Ba2AuZn4Ge3 [No. 115]; r²SCAN; volume per atom: 22 Å3/atom
BaSbAs2 [No. 12]; r2SCAN+rVV10; volume per atom: 30 Å3/atom
GePO3F [P21/c]; r2SCAN+rVV10; volume per atom: 14 Å3/atom
Ba5Sb4 [No. 64]; r2SCAN+rVV10; volume per atom: 41 Å3/atom
Mg14CuGa [No. 187]; r²SCAN; volume per atom: 21 Å3/atom
Ca2CuGa7 [No. 115]; r²SCAN; volume per atom: 19 Å3/atom
YbBr2 (ytterbium(II) bromide) [No. 58]; r2SCAN+rVV10; volume per atom: 32 Å3/atom [experimental value: volume 33.46 Å³/atom (diffraction)]
YIrIn2 [No. 63]; r²SCAN; volume per atom: 22 Å3/atom